Calculations on MgAgAs-type ScAuSn with PBE yield an E_f of -0.8 eV per atom. Calculations on TaSCl3 [P-1] with r²SCAN+rVV10 yield an E_f of -1.5 eV per atom. Experimentally, NH4Cl (sal ammoniac, Pm-3m) has a formation enthalpy of -75.15 kcal/mol. With PBE, we obtain for CsCl-type ammonium chloride [P-43m, No. 215] an E_f of -0.6 eV per atom. Calculations on Li3Sn [R-3m] with PBE yield an E_f of -0.4 eV per atom. Calculations on NaTiO(AsO4) [Cmme] with r2SCAN yield an E_f of -2.2 eV per atom. Calculations on Fe2Ga2SiN5 [C2] with r2SCAN yield an E_f of -0.5 eV per atom. With r²SCAN+D4, we obtain for titanium pyroarsenate [C2, No. 5] an E_f of -1.9 eV per atom. Calculations on Li2PbGeS4 [I-42m, No. 121] with r²SCAN+rVV10 yield an E_f of -1.0 eV per atom. Calculations on (CH4O)2(Br2) [P21/c, No. 14] with r²SCAN+D4 yield an E_f of -0.4 eV per atom. Calculations on ThRh2Si2 [I4/mmm] with r2SCAN yield an E_f of -1.1 eV per atom. With r2SCAN, we obtain for ordered Ge0.25Si0.75O2 [P-4, No. 81] an E_f of -2.7 eV per atom. Calculations on KRe3O2N4 [Cm, No. 8] with r²SCAN+rVV10 yield an E_f of -0.7 eV per atom. With r²SCAN+D4, we obtain for (S2Cl2)(POCl3) [P1, No. 1] an E_f of -0.8 eV per atom. Calculations on Cs2Hg3Te4 [Pbcn] (no spin) with r²SCAN+rVV10 yield an E_f of -0.6 eV per atom. Calculations on double perovskite Ba2YReO6 with r2SCAN yield an E_f of -2.9 eV per atom. In the lab, Cs2NaUCl6 (Fm-3m) shows a formation enthalpy of -2200 kJ/mol (298.15 K, solution calorimetry). Calculations on Cs2NaUCl6 [Fm-3m] with r²SCAN+rVV10 yield an E_f of -2.3 eV per atom.